[GGA-PBE] CdZn3S4 (space group P3m1), -1.2% uniaxial strain along [1-100]: calculated band gap Eg = 1.62 eV; vs experiment: Cd0.25Zn0.75S (alloy, P63mc): band gap 3.2 eV (film, optical absorption)
[rigid-ion Morse (force field)] Mg₃Zn₅O₈ (space group #8): energy relative to the C2 ordering = 0.130 meV per atom
[LDA] Ta₄GeC₃ (space group #215), +1.5% [001] uniaxial strain: mean density of states in a window of roughly ±0.2 eV centred on EF = 0.364 states/eV per atom, strain energy = 1.611 meV per atom, longitudinal stress in uniaxial tension (+) or compression (−) = 2.284 GPa
[LDA] GaTe, 2D sheet, both in-plane lattice constants changed by -2.4%: IP = 5.30 eV
[GGA-PBEsol] CaCu₂Si₂ (space group #139) (remark: without LO-TO splitting): highest-frequency Γ mode without LO–TO splitting = 406 cm-1
[optB88-vdW] TiHf2S4Se2 (space group P-3m1) (remark: doubtful: it includes the strain energy of another functional's geometry): E_f = -1.53 eV atom⁻¹
[GGA-PBE] BaSrZrSnO₆ (space group #131) (remark: doubtful: it includes the strain energy of another functional's geometry): E_f = -2.77 eV atom⁻¹
[r²SCAN] ZnTe (space group #194): calculated band gap Eg = 0.00 eV; vs experiment: ZnTe (F-43m): band gap 2.39 eV (2 K)
[GGA-PBE] NiAgIn (space group #194): average volume per atom = 17.1 A^3/atom
[LDA] 4H-Ag (space group #194): average volume per atom = 16.0 A^3/atom; vs experiment: volume 18.04 Å³/atom (diffraction)
[LDA] Al₄TeSe₂S (space group #160): electron effective mass = 0.38 m_0
[GGA-PBEsol] β-LiAl (space group #227), biaxially strained by +1% in the (111) plane: unit-cell parameter a = 6.357 Å, theoretical density = 1.754 g/cm^3, mean distance to the closest neighbouring atom = 2.728 Å, distance from aluminum to the closest atom in its first coordination shell = 2.731 Å, distance from aluminum to the furthest atom in its first coordination sphere = 2.760 Å, lattice strain Δd/d0 of the (111) planes = -0.256 %; vs experiment: unstrained LiAl (δ, cubic, Fd-3m): density 1.725 g/cm³; unstrained LiAl (B32 (NaTl type), Fd-3m): a = 6.36 Å